DFT results

| formula | space group | system | experimental value | theory | remark | mean atomic volume [A^3/atom] |
|---|---|---|---|---|---|---|
| tetragonal OsO4 | I-42m | under an applied pressure of 8 GPa | OsO4 (C2) at ambient pressure: volume = 16.43 Å³/atom (diffraction) | r2SCAN+rVV10+SOC | - | 12.0 |
| trigonal InGa2Al3As6 | P3m1 | (0001) biaxial strain, ε = +4.5% | - | r2SCAN+D3(BJ)-ATM | - | 25.2 |
| orthorhombic Mg4Sc4ZnCu | Cmmm | - | - | DFT (LDA) | doubtful: it relaxed to a cell whose proportions differ from the given one's by over 8% | 19.6 |
| CuMg3Zn2 | Amm2 | - | - | SOGGA | - | 17.2 |
| hexagonal BN | P-6m2 | +1% [0001] uniaxial strain | unstrained BN (F-43m): volume = 5.91 Å³/atom (diffraction) | GFN1-xTB (tight binding) | - | 9.4 |
| orthorhombic Sc2InN3 | Immm | - | - | DFT-PBEsol | - | 11.6 |
| SrPtGe2Si | I4mm | - | - | SevenNet-0 (machine-learned potential) | - | 20.3 |
| AgAlSiS4 | I-4 | +1% biaxial strain in the (001) plane | - | MACE-MPA-0 (machine-learned potential) | - | 22.6 |
| TaAu | Cmcm | - | - | PET-OMat-S (machine-learned potential) | - | 17.7 |
| orthorhombic TaRh2 | Cmmm | - | - | optB88-vdW | - | 15.2 |
| cubic Tl4AsBi3 | P-43m | - | - | DFT-r2SCAN | - | 38.4 |
| monoclinic Pt3S4TeSe | Cm | - | - | rev-vdW-DF2 | - | 21.0 |
| cubic CdLaAuGa | F-43m | - | - | DFT-PBEsol | - | 21.9 |
| Y2Ru2GeSi | P4mm | at 4 GPa | - | CHGNet 0.3.0 (machine-learned potential) | - | 18.8 |
| PbMgCd2TeSSe2 | P1 | - | - | DFT-PBEsol | - | 29.1 |
| monoclinic In2S3 | Cm | - | In2S3 (R-3c): volume = 21.83 Å³/atom (diffraction) | rVV10 | - | 23.6 |
| chalcopyrite-type ZnSnP2 | - | +1.6% [001] uniaxial strain | - | DFT-PBEsol | - | 22.4 |
| tetragonal CaAgAs | I4/mmm | - | CaAgAs (P-62m): volume = 21.32 Å³/atom (diffraction) | DFT-r2SCAN | - | 22.2 |
| orthorhombic Co4RuWSi4 | Cmmm | - | - | AM05 | - | 12.1 |
| hexagonal NaH | P6_3/mmc | - | NaH (Fm-3m): volume = 14.53 Å³/atom (diffraction) | PET-OMAD-S (machine-learned potential) | - | 13.9 |
| monoclinic ordered Sr0.5Ca0.5Se2 | C2 | - | - | DFT (LDA) | - | 25.4 |
| Ba2AuO2Br | R-3m | - | - | DFT-PBEsol | - | 26.2 |
| monoclinic GaSeF | C2/m | - | - | rVV10 | - | 19.8 |
| tetragonal HfRu2Cd | P4/mmm | - | - | DFT-PBEsol | - | 16.1 |
| tetragonal Ba2Y2Li3Ag | I4mm | - | - | DFT-PBEsol | - | 29.5 |
| cubic YPd4Ag | F-43m | - | - | DFT-PBEsol | - | 17.0 |
| trigonal Y2ZrN3 | P-3m1 | under an applied pressure of 12 GPa | - | DFT-PBEsol | - | 12.6 |
| tetragonal VCr2 | I4/mmm | - | - | DFT-r2SCAN | - | 11.8 |
| tetragonal ordered Ta0.75Nb0.25Rh | I4/mmm | - | - | DFT (LDA) | - | 15.0 |
| rhombohedral BeHg2Zn2Te5 | R3m | - | - | PET-MAD-S 1.6 (machine-learned potential) | - | 30.0 |
| Os6AlSi | P4/mmm | - | - | DFT-PBEsol | - | 13.8 |
| CsAg | Pm-3m | - | - | SCAN | - | 42.8 |